DFT results

ordered Hf0.5Zr0.5As in R-3m, rhombohedral | r2SCAN | G 68 GPa | Young's modulus E 173 GPa
ZnBe15O16 (zinc beryllium oxide) in P-4m2, tetragonal | r2SCAN | theoretical density 3.34 g/cm³ | energy above the convex hull of competing phases 28 meV/atom | E_coh 6.11 eV atom⁻¹
Sr3C6F5 in P-6m2, hexagonal | r2SCAN | energy above the convex hull of competing phases 41 meV/atom | D(EF) 0.12 per eV per atom
MgScTi6N8 (magnesium scandium titanium nitride) in Fm-3m, cubic | r2SCAN | a* minus b* in the CIE L*a*b* colour space 22
calcite-type AlBO3 in R-3c | PBE0 | formation energy from the elements -2.84 eV atom⁻¹
Nb4Fe5Sb4 in P-43m | r2SCAN | G 78 GPa | Young's modulus E 201 GPa
h-DyMnO3 | r2SCAN+U | atomic volume 12.4 Å^3/atom; vs experiment: volume = 12.64 Å³/atom (diffraction)
InSn5Sb6 in P3m1 | r2SCAN+rVV10 | bulk modulus B0 45 GPa
(0001)-oriented NiGeO3 surface in R-3, rhombohedral | r2SCAN+U | surface energy γ 1.05 J/m2
wurtzite-stannite Cu2CdSiSe4 | HSE06 | calculated E_gap 1.57 eV
Ta4CoGe (tantalum cobalt germanide) in Cmme, orthorhombic | r2SCAN | atomic volume 16.1 Å^3/atom
BS in C2/m, monoclinic, temperature: 300 | Boltzmann equation in the hybrid HSE06+D3 | average lattice thermal conductivity at 300 K from the Boltzmann transport equation (HSE06) 121.39 W/m·K | HSE06-BTE phonon thermal conductivity at 300 K, minimised over all directions 6.23 W/m·K | anisotropy factor κ_lat(max)/κ_lat(min) at T = 300 K from the BTE with the HSE06 hybrid functional 39.43 | average phonon linewidth as a percentage of frequency at 300 K from a BTE calculation at the HSE06 level 0.23 % | relative coherence contribution to the lattice thermal conductivity at 300 K (BTE, HSE06) 0.10 %
CaBi2O4 (calcium bismuth oxide) in P-1, triclinic, gap: own, wavelength: 193, period: 100, width: 30, height: 150 | Meep, on r2SCAN | polarization extinction ratio (PER) of the wire grid at 193 nm 31.9 dB | optical transmission through the wire-grid polarizer (WGP) at 193 nm 28 %
Cs2Te2S in Pnma, (001) surface | r2SCAN+rVV10 | surface energy γ 0.26 J/m2
Zr-Mn-Co-Ga compound ZrMnCo4Ga2 in R-3m, rhombohedral | phonons alone in PBEsol, with the spins held in order, at 300 K | intrinsic (phonon-limited) resistivity ρ at 300 K 35.51 micro-ohm cm
Ga3Al in Cm | r2SCAN | current spin polarization P (majority minus minority) 0.00 % | min. plasma freq. over all directions 2.13 eV | largest principal value of the plasma frequency tensor 6.45 eV | ρ × λ 28.2 10⁻¹⁶ Ω m² | best-axis ρλ product 15.1 10⁻¹⁶ Ω m² | resistivity times electron mean free path along the axis where the product is largest 90.1 10⁻¹⁶ Ω m²
Mn2Co4GeSi in R-3m | PBEsol | mean spin polarisation of the phonon-limited current 100 % | maximum spin polarization of the phonon-limited current over all directions 100 % | absolute value of the average spin polarisation of the phonon-limited current 100 % | smallest principal value of the phonon-limited resistivity tensor at 300 K 11.16 micro-ohm cm
Li2CuVS4 (lithium copper vanadium sulfide) in P-42m, tetragonal, temperature: 300 | r2SCAN | c-axis κ_lat at 300 K from first-principles Boltzmann transport (r²SCAN) 11.50 W/m·K
Pb7Bi4Te13 in P-1 | r2SCAN+rVV10 | formation energy from the elements -0.37 eV atom⁻¹
Ru2Si (ruthenium silicide) in Pnma, orthorhombic | phonons alone in r2SCAN, at 300 K | electron MFP at 300 K (r²SCAN, incl. SOC correction if any) 3.6 nm | intrinsic (phonon-limited) resistivity ρ at 300 K 39.04 micro-ohm cm
Ti2Os4ZnSi (titanium osmium zinc silicide) in R-3m, rhombohedral | r2SCAN | theoretical density 14.28 g/cm³ | energy above the convex hull of competing phases 113 meV/atom | E_coh 6.41 eV atom⁻¹ | D(EF) 0.46 per eV per atom
CdIn3SnP5 (cadmium indium tin phosphide) in C2221, orthorhombic | r2SCAN+rVV10 | bulk modulus B0 69 GPa
Pr5W10Si10C3 in Cmmm, (041) surface | r2SCAN | surface energy γ 1.85 J/m2
BaCu2GeTe4 in P3121, temperature: 600, bands: hse06, carriers: electrons, doping: 19 | r2SCAN's bands fitted to HSE06's (with spin-orbit coupling) | Eg used (HSE06+SOC) 0.70 eV